Simulation summary

[r2SCAN meta-GGA] trigonal CoCu3Al6 (P3m1, trigonal), Zn(Al) (site 6 of 6), 1 in 18: lattice constant a = 4.076 Å, lattice constant c = 9.841 Å, mean distance from the doped site to its 6 nearest neighbours = 2.471 Å, change in volume per atom = -0.156 %
[HSE06+D3] rhombohedral LaH2I (R-3m, rhombohedral), two-dimensional crystal, 1 layer: calculated smallest direct gap = 3.470 eV
[r2SCAN+SOC] tetragonal Sr2Ag (I4/mcm, tetragonal): calculated band gap = 0.00 eV
[vdW-DF-cx] tetragonal TiS2 (I41/amd, tetragonal), Ga(Ti), 1 in 8: calculated gap between filled and empty levels = 0.000 eV
[MACE-MPA-0 (machine-learned potential)] orthorhombic AuHg2InS4 (Pmn21, orthorhombic): formation energy = -0.22 eV/atom
[DFT-LDA] Sc2GaAl2N5 (Imm2): calculated widest gap near the Fermi level = 2.331 eV, calculated gap between filled and empty levels = 2.331 eV
[GGA-PBEsol] FePt2Ni8, thin film exposing the (100) face, about 12 Å thick (on the ordered crystal's own axes), with Mn for the outermost Pt: mean distance to the nearest neighbour = 2.421 Å, height between the outermost atoms = 11.41 Å, distance from a replaced site to the nearest atom of the rest of the film = 2.408 Å
[HSE06 hybrid DFT] monoclinic GaI2 (100) (C2, monoclinic), 16.5 Å film: mean distance to the nearest neighbour = 2.649 Å, distance between the film's outermost nuclei = 16.62 Å, shortest distance between two atoms = 2.507 Å
[r2SCAN meta-GGA] tetragonal AuCuIn2Te4 (I-42m, tetragonal), Tl(In), 1 in 8 (remark: doubtful: the k-mesh, or the interpolation on it, may be too coarse): mean distance from the doped site to its 4 nearest neighbours = 2.925 Å
[r2SCAN+rVV10] tetragonal ZrNbCu2Si4 (P4mm, tetragonal): density of states within about 0.4 eV of the Fermi level = 0.202 states/eV per atom
[r2SCAN meta-GGA] tetragonal Y2IrNi3As4 (P-4m2, tetragonal), neutral Ir(Ni) (4-fold site), 30-atom cell, from the pure elements: formation energy = -0.33 eV
[SevenNet-l3i5+D3(BJ) (machine-learned potential)] YbOBr (P4/nmm): volume = 19.1 Å³/atom [measured: volume = 19.84 Å³/atom (diffraction)]
[r2SCAN meta-GGA] orthorhombic Sr2CuO3 (Immm, orthorhombic): volume = 14.6 Å³/atom [measured: volume = 14.54 Å³/atom (diffraction)]
[HSEsol] hexagonal ordered Sn0.5Ge0.5 (10-11) (P63/mmc, hexagonal), 10.9 Å film, hydrogen-capped: calculated band gap = 1.09 eV
[GGA-PBEsol] MgSc3In2, (10-10) film, about 9 Å thick ({211} on the underlying cubic axes), with Pb for the outermost In: density of states within about 0.2 eV of the Fermi level = 1.075 states/eV per atom
[r2SCAN meta-GGA] Ba3LaRu2O9 (P63/mmc), neutral Ru-on-Ba antisite (9-fold site), 30-atom cell: mean outward shift of the defect site's first shell of neighbours = -0.075 Å, largest shift of a host atom = 0.898 Å
[PBEsol+DMFT] alpha-B (R-3m), Ni substituting for B (7-fold site), 1 in 48: largest lasting moment of a d shell in the paramagnet = 0.134 μB, largest instantaneous moment of a d shell = 1.047 μB
[PET-MAD-S 1.6 (machine-learned potential)] orthorhombic AuAg2 (Fddd, orthorhombic), Cu(Au), 1 in 8: substitution energy = 0.48 eV
[GGA-PBEsol] A15 Mo3Ge (Pm-3n, cubic), W(Mo), 16.7% W: density of states within about 0.4 eV of the Fermi level = 0.498 states/eV per atom
[PET-OMat-S (machine-learned potential)] Ti3GaC (R-3m), Al substituting for Ga, 1 in 7: substitution energy = 0.14 eV
[HSEsol] Y3PtIn5 (P-62m), (10-10) surface, 12.8 Å film (remark: doubtful: it includes the strain energy of another functional's geometry): surface energy = 1.20 J/m2
[HSE06 hybrid DFT] MgAg3Ga3, thin film exposing the (10-11) face, about 13 Å thick (on the ordered crystal's own axes), with Zn for the outermost Ag (remark: doubtful): density of states within about 0.2 eV of the Fermi level = 0.321 states/eV per atom
[vdW-DF] LiInSi2O6 clinopyroxene (001), 7.6 Å film: ionization potential = 6.04 eV
[TASK] Mo2SSe2Te, Sb(Se) (site 2 of 2) in a sheet, 1 in 12 (remark: doubtful): work function = 4.65 eV